First-principles data

Calculations on orthorhombic Co2Sc3Si2 (space group Pbcm) with r2SCAN yield a magnetization M of 0.05 Bohr magnetons per atom.
Calculations on hexagonal Fe3Ti2Ge (space group P6_3/mmc) with r2SCAN yield a magnetization M of 0.69 Bohr magnetons per atom.
Calculations on trigonal PuAgRbBr6 (space group P-31c) with r2SCAN+U yield a magnetization M of 0.44 Bohr magnetons per atom.
Calculations on monoclinic UNaK2Br6 (space group P2_1/c) with r2SCAN+U yield a magnetization M of 0.30 Bohr magnetons per atom.
With r2SCAN, we obtain for orthorhombic BiRhPu (space group Pnma) a magnetization M of 0.00 Bohr magnetons per atom.
Calculations on orthorhombic NpAlBa2Te5 (space group Cmc2_1) with r2SCAN+rVV10 yield a magnetization M of 0.00 Bohr magnetons per atom.
Calculations on Y3Co2Al3 (space group Pnma) with r2SCAN yield a magnetization M of 0.00 Bohr magnetons per atom.
Calculations on orthorhombic Bi4Ca4Sr3 (space group Immm) with r2SCAN+rVV10 yield a magnetization M of 0.18 Bohr magnetons per atom.
With r2SCAN, we obtain for cubic SnZnRhCo (space group F-43m) a magnetization M of 0.00 Bohr magnetons per atom.
With r2SCAN, we obtain for cubic TiCu3S4 (space group P-43m) a magnetization M of 0.10 Bohr magnetons per atom.
Calculations on monoclinic Ni8Fe2As (space group C2/m) with r2SCAN yield a magnetization M of 0.98 Bohr magnetons per atom.
With r2SCAN+rVV10, we obtain for monoclinic Cu2Br3Cl (space group C2/m) a magnetization M of 0.00 Bohr magnetons per atom.
With r2SCAN, we obtain for cubic MnCrNb2 (space group Fm-3m) a magnetization M of 0.17 Bohr magnetons per atom.
With r2SCAN, we obtain for monoclinic CoMgLa3 (space group C2/m) a magnetization M of 0.00 Bohr magnetons per atom.
Calculations on orthorhombic PtPd4Mn3 (space group Cmmm) with r2SCAN yield a magnetization M of 0.51 Bohr magnetons per atom.
With r2SCAN, we obtain for PuAu2Si2 (space group I4/mmm) a magnetization M of 0.00 Bohr magnetons per atom.
With r2SCAN, we obtain for orthorhombic PtCo5Mn6 (space group Immm) a magnetization M of 2.10 Bohr magnetons per atom.
Calculations on orthorhombic Co3Y (space group Pmmn) with r2SCAN yield a magnetization M of 0.00 Bohr magnetons per atom. In the lab, Co3Y (R-3m) shows a saturation moment per atom of 0.3125 μB (polycrystal, 4.2 K, magnetisation isotherms to 10 T).
Calculations on Ba6RhPt (space group Amm2) with r2SCAN+rVV10 yield a magnetization M of 0.04 Bohr magnetons per atom.
With r2SCAN, we obtain for orthorhombic Cr2VC2 (space group Cmcm) a magnetization M of 0.00 Bohr magnetons per atom.
Calculations on orthorhombic Pd3CoAs2 (space group Ibam) with r2SCAN yield a magnetization M of 0.00 Bohr magnetons per atom.
Calculations on BaPu2F8 (space group P-1) with r2SCAN yield a magnetization M of 0.00 Bohr magnetons per atom.
With r2SCAN, we obtain for VIr3Ga2 (space group P4/mmm) a magnetization M of 0.00 Bohr magnetons per atom.
Calculations on triclinic Cr2FeBaO8 (space group P-1) with r2SCAN+U yield a magnetization M of 0.00 Bohr magnetons per atom.
With r2SCAN, we obtain for orthorhombic Pt6Ni5Nb (space group Cmmm) a magnetization M of 0.38 Bohr magnetons per atom.
With r2SCAN+rVV10, we obtain for NiMn2Te3 (space group P21/m) a magnetization M of 0.00 Bohr magnetons per atom.
With r2SCAN, we obtain for Rb3AuF7 (space group P4/mbm) a magnetization M of 0.00 Bohr magnetons per atom.
With r2SCAN, we obtain for Mn4Pd5Pt4 (space group I4/m) a magnetization M of 0.00 Bohr magnetons per atom.
With r2SCAN, we obtain for tetragonal Co8Y3CaP8 (space group P4/mmm) a magnetization M of 0.00 Bohr magnetons per atom.
With r2SCAN+rVV10, we obtain for trigonal RuLiKBr6 (space group P312) a magnetization M of 0.00 Bohr magnetons per atom.
With r2SCAN+rVV10, we obtain for monoclinic NbTlRbBr6 (space group C2/c) a magnetization M of 0.11 Bohr magnetons per atom.
With r2SCAN, we obtain for trigonal WVTi (space group P3m1) a magnetization M of 0.00 Bohr magnetons per atom.